gamma-Ti₃O₅, under uniaxial strain of -3.6% in the [100] direction
functional: PET-MAD-S 1.6 (machine-learned potential)
volume: 10.4 Å³/atom
measured: unstrained Ti3O5 (C2/c): volume = 10.68 Å³/atom (300 K, diffraction)

rhombohedral Pt₂Cu₃Ag₂ in R3m
functional: PET-OMAD-S (machine-learned potential)
bulk modulus: 167 GPa

tetragonal FeCo₅Al₄ in P4/mmm, P = 15 GPa
functional: PBEsol
lattice constant a: 2.762 Å
lattice constant c: 13.77 Å
density: 7.247 g/cm³
mean distance to the nearest neighbour: 2.383 Å
shortest distance from Al to its first shell of neighbours: 2.391 Å
longest distance from Al to its first shell of neighbours: 2.407 Å

tetragonal ordered PbS₀.₄Se₀.₂Te₀.₄ in I4mm, P = 6 GPa
functional: HSEsol
remark: doubtful: the gap is so narrow that the bands may be crossed or inverted
calculated band gap: 0.11 eV

rhombohedral ordered Cd₀.₇₅Mg₀.₂₅Se in R3m
functional: HSE06
mean electron mass: 0.13 m_e

CaNi2AlIn in I-4m2
functional: HSEsol
density of states within about 0.2 eV of the Fermi level: 0.422 states/eV per atom

monoclinic Ag₂ZnSiSeTe₃ in Cm
functional: HSE06
volume: 28.6 Å³/atom

monoclinic PdNb₂S₆ in C2/m, under uniaxial strain of +2% in the [010] direction
functional: r2SCAN+D3(BJ)
volume: 19.5 Å³/atom

rhombohedral SnSe₂ in R3̄m
functional: r2SCAN+D3(BJ)
lattice constant a: 3.825 Å
lattice constant c: 18.99 Å
density: 5.730 g/cm³
mean distance to the nearest neighbour: 2.711 Å
measured: SnSe2 (trigonal, P-3m1): density = 6.01 g/cm³

rhombohedral Ta₃WB₃ in R3m
functional: MACE-MPA-0 (machine-learned potential)
elastic constant C44: 41.27 GPa
Poisson's ratio (Hill average): 0.371
longitudinal speed of sound in a polycrystal: 4.926 km/s
transverse speed of sound in a polycrystal: 2.233 km/s
elastic Debye temperature: 320.4 K

rhombohedral ZnSnSe in R3m
functional: HSE06
calculated band gap: 0.00 eV

Lu4Sc2RhO12 in P1
functional: PBEsol
volume: 12.0 Å³/atom

monoclinic Au₈Pb₂Sb in C2/m
functional: PET-MAD-S 1.6 (machine-learned potential)
lowest optical phonon at the zone centre (negative if imaginary): 17.69 cm⁻¹

orthorhombic La₂AgAuSn₄ in Amm2
functional: HSE06
remark: without LO-TO splitting
top optical phonon: 165 cm-1

Ba2Zn7Al in P-4m2
functional: PET-OMat-S (machine-learned potential)
shear modulus (Hill average): 14.55 GPa
Young's modulus (Hill average): 38.77 GPa
elastic constant C11: 61.26 GPa
elastic constant C12: 24.75 GPa
elastic constant C13: 32.68 GPa
elastic constant C33: 45.86 GPa

L12 VCo₃, +2.4% biaxial strain parallel to (001), zero out-of-plane strain
functional: MS2
calculated band gap: 0.00 eV

TiRuO4 in C2/m
functional: vdW-DF2
net moment: 0.32 μB/atom

C6H5FN2 in P-1, at 4 GPa
functional: DSH
calculated smallest direct gap: 5.874 eV

rhombohedral Ti₃PtS₈ in R3̄m, under biaxial strain of +4.5% in the (0001) plane
functional: HSE06+D3
calculated band gap: 1.12 eV

monoclinic C₅H₁₁NO₂ in P2₁/c, P = 4 GPa
functional: MGGAC
remark: doubtful
mean electron mass: 3.68 m_e

Hf3O5 in C2/c
functional: r²SCAN
volume: 12.7 Å³/atom

monoclinic ordered GaSe₀.₅S₀.₅ in Cm, uniaxially strained by -3% along [100], zero transverse strain
functional: PET-OMat-S+D3(BJ) (machine-learned potential)
remark: doubtful: it relaxed to a cell whose proportions differ from the given one's by over 8%
energy relative to the unstrained cell: 7.344 meV/atom
uniaxial stress, positive in tension: -3.499 GPa

tetragonal K₅AgO₂Se in P4/mmm, under uniaxial strain of -2% in the [001] direction
functional: HISS
calculated band gap: 3.27 eV

tetragonal MnNi₅P in P4/mmm
functional: PBEsol
calculated band gap: 0.00 eV

orthorhombic Al₅P₂Bi₃ in Imm2
functional: PBEsol
volume: 26.6 Å³/atom

rhombohedral Ag₃Mn₃VS₈ in R3̄m, under biaxial strain of +0.75% in the (0001) plane
functional: PBEsol
volume: 17.0 Å³/atom

orthorhombic Nb₃Mo₂Ru in Cmmm
functional: PBEsol
energy of formation: -0.20 eV/atom

ZrTi2PdSi4 in Pm, +1.6% biaxial strain in the (010) plane
functional: PBEsol
density of states within about 0.2 eV of the Fermi level: 0.447 states/eV per atom
energy relative to the unstrained cell: 4.961 meV/atom
mean in-plane stress, positive in tension: 3.274 GPa

orthorhombic CaGa in Pnma
functional: optPBE-vdW
density of states within about 0.2 eV of the Fermi level: 0.640 states/eV per atom

B4P3As in R3m
functional: r²SCAN
static permittivity: 9.0

tetragonal YCu₂AlGa in I4mm, P = 15 GPa
functional: PBEsol
volume: 15.0 Å³/atom

orthorhombic BAlPSb in Fmm2
functional: r²SCAN
volume: 19.3 Å³/atom